| compound | symmetry | functional | remark | result | expt. |
|---|---|---|---|---|---|
| rhombohedral B4C | R-3m | RPBE//rev-vdW-DF2 | not checked against measurements | E_f 0.0 eV atom⁻¹ | formation enthalpy -71 kJ/mol, or -0.147 eV/atom (298 K) |
| Pd2B | Pnnm, orthorhombic | r2SCAN+rVV10//rev-vdW-DF2 | not checked against measurements; counts from a falsely ferromagnetic state of an element | E_f -0.3 eV atom⁻¹ | - |
| WAl12 | Im-3, cubic | rev-vdW-DF2 | - | E_f -0.1 eV atom⁻¹ | - |
| RuC | P-6m2 | optB88-vdW//rev-vdW-DF2 | not checked against measurements; has imaginary modes | E_f 0.6 eV atom⁻¹ | - |
| Pd2Al | Pnma, orthorhombic | optB88-vdW//rev-vdW-DF2 | counts from a falsely ferromagnetic state of an element | E_f -0.8 eV atom⁻¹ | - |
| anti-rutile Ti2N | - | optB88-vdW//rev-vdW-DF2 | not checked against measurements | E_f -1.4 eV atom⁻¹ | formation enthalpy -397.4 kJ/mol (handbook value quoted as experimental) |
| HfCl3 | P6_3/mcm, hexagonal | r2SCAN+rVV10//rev-vdW-DF2 | not checked against measurements; has imaginary modes; open d shells are described poorly without a U | E_f -2.0 eV atom⁻¹ | HfCl3 (phase not stated): formation enthalpy -778 kJ/mol, or -2.02 eV/atom |
| nantokite (CuCl) | - | optB88-vdW//rev-vdW-DF2 | not checked against measurements; has imaginary modes | E_f -0.6 eV atom⁻¹ | formation enthalpy -136.8 kJ/mol (298 K) |
| RuP3 | P-1, triclinic | r2SCAN+rVV10//rev-vdW-DF2 | not checked against measurements | E_f (from solid Ru and black phosphorus) -0.6 eV atom⁻¹ | - |
| epsilon-TiH2 | I4/mmm, tetragonal | RPBE//rev-vdW-DF2 | not checked against measurements | E_f -0.4 eV atom⁻¹ | formation enthalpy -144.3 kJ/mol, or -0.4985 eV/atom (298.15 K) |
| Ni2H | P-3m1 | r2SCAN+rVV10//rev-vdW-DF2 | not checked against measurements | E_f 0.0 eV atom⁻¹ | NiH0.5 (alloy): formation enthalpy -0.0152 eV/atom (298 K, calorimetry) |
| B6C | Cmcm, orthorhombic | RPBE//rev-vdW-DF2 | not checked against measurements | E_f 0.0 eV atom⁻¹ | - |
| MnP-type IrSi | - | optB88-vdW//rev-vdW-DF2 | has imaginary modes | E_f -0.6 eV atom⁻¹ | formation enthalpy -127.6 kJ/mol, or -0.6612 eV/atom (powder, high-temperature mixing calorimetry) |
| TaSi2 | P6_222, hexagonal | optB86b-vdW on r2SCAN geometries | - | E_f -0.5 eV atom⁻¹ | formation enthalpy -28.466 kcal/mol (298 K) |
| TaB | Cmcm | optB88-vdW//rev-vdW-DF2 | not checked against measurements | E_f -0.8 eV atom⁻¹ | - |
| Pt5Al3 | Pbam, orthorhombic | rev-vdW-DF2 | - | E_f -0.9 eV atom⁻¹ | formation enthalpy -704 kJ/mol (quoted from the de Boer and Pretorius compilations) |
| MoH | P6_3/mmc, hexagonal | RPBE//rev-vdW-DF2 | not checked against measurements | E_f 0.1 eV atom⁻¹ | - |
| RuZn3 | I4/mmm, tetragonal | optB88-vdW//rev-vdW-DF2 | not checked against measurements | E_f -0.1 eV atom⁻¹ | - |
| PtF4 | Fdd2 | RPBE//rev-vdW-DF2 | not checked against measurements; has imaginary modes | E_f -1.1 eV atom⁻¹ | formation enthalpy -681.2 kJ/mol, or -1.412 eV per atom (at 298 K, by solution calorimetry) |
| Sc7P3 | P6_3mc, hexagonal | r2SCAN+rVV10//rev-vdW-DF2 | not checked against measurements; counts from a magnetic state of an element, which rev-vdW-DF2 finds nonmagnetic | E_f (from solid Sc and black phosphorus) -1.1 eV atom⁻¹ | - |
| ScAl | Pm-3m, cubic | PBEsol on rescaled r2SCAN geometries | - | E_f -0.5 eV atom⁻¹ | - |
| ZrB2 | P6/mmm, hexagonal | PBEsol on r2SCAN geometries | - | E_f -1.1 eV atom⁻¹ | formation enthalpy -78 kcal/mol (hexagonal) |
| HfBr4 | C2/c, monoclinic | optB88-vdW//rev-vdW-DF2 | not checked against measurements; has imaginary modes | E_f (from solid Hf and Br₂ gas) -1.7 eV atom⁻¹ | - |
| TiAl3 | I4/mmm, tetragonal | r2SCAN+rVV10 on rescaled r2SCAN geometries | - | E_f -0.4 eV atom⁻¹ | TiAl3 (DO22, I4/mmm): formation enthalpy -146.4 kJ/mol (298 K) |
| Ti5P3 | Pnma, orthorhombic | r2SCAN+rVV10//rev-vdW-DF2 | not checked against measurements | E_f (from solid Ti and black phosphorus) -1.3 eV atom⁻¹ | - |
| Pd6P | P2_1/c, monoclinic | optB88-vdW//rev-vdW-DF2 | not checked against measurements; counts from a falsely ferromagnetic state of an element | E_f (from solid Pd and black phosphorus) -0.3 eV atom⁻¹ | - |
| HfP2 | Pnma | rev-vdW-DF2 | not checked against measurements | E_f (from solid Hf and black phosphorus) -1.0 eV atom⁻¹ | - |
| TiB2 | P6/mmm | PBEsol on rescaled r2SCAN geometries | - | E_f -1.1 eV atom⁻¹ | formation enthalpy -70 kcal/mol (298 K) |
| HfB12 | Fm-3m, cubic | optB88-vdW//rev-vdW-DF2 | not checked against measurements | E_f -0.2 eV atom⁻¹ | - |
| AlCl3 | C2/m, monoclinic | optB88-vdW//rev-vdW-DF2 | not checked against measurements | E_f -1.8 eV atom⁻¹ | formation enthalpy -704.3 kJ/mol (298.15 K, evaluated thermochemical table) |
| δ-Pd2Al3 | - | r2SCAN+rVV10//rev-vdW-DF2 | counts from a falsely ferromagnetic state of an element | E_f -0.8 eV atom⁻¹ | - |
| β-PdH | - | optB88-vdW//rev-vdW-DF2 | not checked against measurements; counts from a falsely ferromagnetic state of an element; has imaginary modes | E_f 0.0 eV atom⁻¹ | - |